F22O4Te5 (space group I4/mmm, No. 139) by r2SCAN -> cell volume per atom 21.1 Å³ per atom; vs measured: F22O4Te5 (I41/a): volume 15.81 Å³/atom (diffraction)
CrAs2O7 (space group P-1) by r2SCAN+U -> cell volume per atom 13.3 Å³ per atom
LiRaLaTe3 (space group Cmcm) by PBE -> cell volume per atom 36.3 Å³ per atom
BaHg (space group Pm-3m) by r2SCAN -> cell volume per atom 36.1 Å³ per atom
Li2O3Si (space group C2221, No. 20) by r2SCAN -> cell volume per atom 9.7 Å³ per atom; vs measured: Li2O3Si (Cmc21): volume 9.83 Å³/atom (298 K, diffraction)
CaLiO3Tl (space group Imm2, No. 44) by r2SCAN -> cell volume per atom 12.7 Å³ per atom
Ba2InO6Ta (space group Fm-3m, No. 225) by PBE -> cell volume per atom 14.7 Å³ per atom
CePt3Si (space group P4mm, No. 99) by r2SCAN -> cell volume per atom 18.3 Å³ per atom
GeSO3F4 (space group C2) by r2SCAN -> cell volume per atom 14.4 Å³ per atom
B2Ba3O9W (space group P1, No. 1) by r2SCAN -> cell volume per atom 15.0 Å³ per atom
hexagonal CsF3Mn (space group P63/mmc, No. 194) by r2SCAN -> cell volume per atom 16.9 Å³ per atom
CuK2LiTe2 (space group P-6m2, No. 187) by r2SCAN+rVV10 -> cell volume per atom 29.0 Å³ per atom
Ga2H3O9P3 (space group P1, No. 1) by PBE -> cell volume per atom 16.9 Å³ per atom; vs measured: Ga2H3O9P3 (P63/m): volume 11.55 Å³/atom (diffraction)
Mo3Ru3H4 (space group P3m1) by r2SCAN -> cell volume per atom 9.5 Å³ per atom
BaF6Ni (space group R-3m, No. 166) by r2SCAN+U -> cell volume per atom 13.5 Å³ per atom
CuNiSc3Si (space group P21/m, No. 11) by r2SCAN -> cell volume per atom 17.5 Å³ per atom